We ran r2SCAN meta-GGA on Ni3Ge in P63/mmc and found that its density is 9.360 g/cc, its avg. NN distance r$_{NN}$ is 2.484 Å, its cell parameter a is 5.024 Å, its unit-cell parameter c is 4.038 Å and its mean bond length between the Ge site and its 12 nearest neighbours is 2.500 Å. When AgIn2GaF6 in P-3m1 is calculated with TASK, the electron effective mass is 0.70 m_e. When rhombohedral Ge$_3$C in No. 160 is calculated with GFN1-xTB (tight binding), the DOS within ~0.2 eV of E$_F$ is 0.128 states/eV per atom, the arithmetic mean of the Voigt and Reuss shear moduli is 28.92 GPa, the Young's modulus (Voigt–Reuss–Hill average) is 78.64 GPa, the elastic tensor component C$_{11}$ is 117.7 GPa, the elastic tensor component C$_{12}$ is 87.23 GPa and the elastic tensor component C$_{13}$ is 60.28 GPa. When cubic Sr$_3$GeO$_5$ in No. 215 is calculated with BLYP, the ε(0) is 13. We ran r2SCAN meta-GGA on tetragonal CuMoTi in No. 129 ((100) biaxial strain, ε = -1.5%) and found that its cell volume per atom is 14 Å³/atom. When orthorhombic GaZnScO$_4$ in No. 74 is calculated with r2SCAN meta-GGA, the lowest optical phonon frequency at Γ (imaginary shown as negative) is 115.2 cm⁻¹, the orientation-averaged phonon thermal conductivity at 300 K is 13.76 W/m-K and the orientation-averaged phonon thermal conductivity at 300 K for isotopically pure material is 13.89 W/m-K. We ran DFT (PBEsol) on monoclinic MgGe$_2$HgTe$_4$ in No. 10 and found that its cell volume per atom is 26 Å³/atom. We ran DFT (PBEsol) on orthorhombic AlGa$_2$InAs$_4$ in No. 38 (uniaxial strain ε = -2% along [100]) (remark: without LO-TO splitting) and found that its highest-frequency Γ mode without LO–TO splitting is 353 cm⁻¹. We ran DFT (PBEsol) on tetragonal Cs$_2$TeCl$_4$I$_2$ in No. 139 (under an applied pressure of 1.5 GPa) and found that its ε(0) is 9. We ran HSE06 hybrid DFT on HgAt in F-43m and found that its cell volume per atom is 50 Å³/atom. When cubic CuCsFr$_2$F$_6$ in No. 225 is calculated with PBEsol+SOC, the calculated energy gap is 1.0 eV. When rhombohedral Nb$_3$ZrC$_3$ in No. 160 (under an applied pressure of 4.5 GPa) is calculated with r2SCAN meta-GGA, the cell parameter a is 3.156 Å, the unit-cell parameter c is 31.06 Å, the density is 7.548 g/cc, the avg. NN distance r$_{NN}$ is 2.210 Å, the minimum distance from Zr to its nearest neighbors is 2.266 Å and the longest center-to-vertex distance in the Zr coordination polyhedron is 2.266 Å. When orthorhombic Ga$_2$PSb in No. 26 (at the lattice parameters of Al$_2$PSb) is calculated with HSE06 hybrid DFT, the calculated energy gap is 0.8 eV. When tetragonal ZnMgSrN$_2$ in No. 107 is calculated with vdW-DF-cx, the ΔH$_f$ is -0.7 eV/atom. We ran r2SCAN meta-GGA on tetragonal ZnBeTe$_2$ in No. 115 and found that its cell volume per atom is 26 Å³/atom. When monoclinic GeSi$_7$ in No. 8 is calculated with HSE06 hybrid DFT, the calculated minimum direct energy gap is 1.473 eV. When BaMn2Bi2 in I4/mmm (at 1 GPa) is calculated with DFT (PBEsol), the net spin moment is 0.0 μB per atom. When tetragonal GaIn$_3$Sb$_4$ in No. 115 is calculated with DFT (PBEsol), the cell volume per atom is 33 Å³/atom. When NaGaAs in C2/m (+2.25% shear strain between [001] and [010]) is calculated with PET-MAD-S 1.6 (machine-learned potential) (remark: without LO-TO splitting), the highest-frequency Γ mode without LO–TO splitting is 261 cm⁻¹. When CsRbIn2O4 in I-4 is calculated with DFT (PBEsol), the elastic tensor component C$_{44}$ is 21.23 GPa, the ω$_{max}$(Γ) of the simulation cell is 647.5 cm⁻¹, the Hill-averaged Poisson ratio is 0.349, the longitudinal wave speed c$_L$ in a polycrystal is 3.554 km/s, the aggregate shear-wave velocity V$_S$ is 1.710 km/s and the Debye temperature (elastic) is 211.5 K. When CuCd2GaSe4 in I-42m is calculated with DFT (PBEsol) (remark: without LO-TO splitting), the highest-frequency Γ mode without LO–TO splitting is 228 cm⁻¹. When chalcopyrite CuBS$_2$ (uniaxial strain ε = +3% along [001]) is calculated with DFT (PBEsol), the cell volume per atom is 14 Å³/atom. Experiment gives In0.5Ga0.5N (alloy, wurtzite, P63mc) a band gap of 1.75 eV (film, 295 K, optical absorption). We ran HSE06 hybrid DFT on rhombohedral GaInN$_2$ in No. 166 and found that its calculated energy gap is 1.8 eV. When rhombohedral Sc$_4$Ba$_3$O$_9$ in No. 148 is calculated with r2SCAN+rVV10, the cell volume per atom is 14 Å³/atom.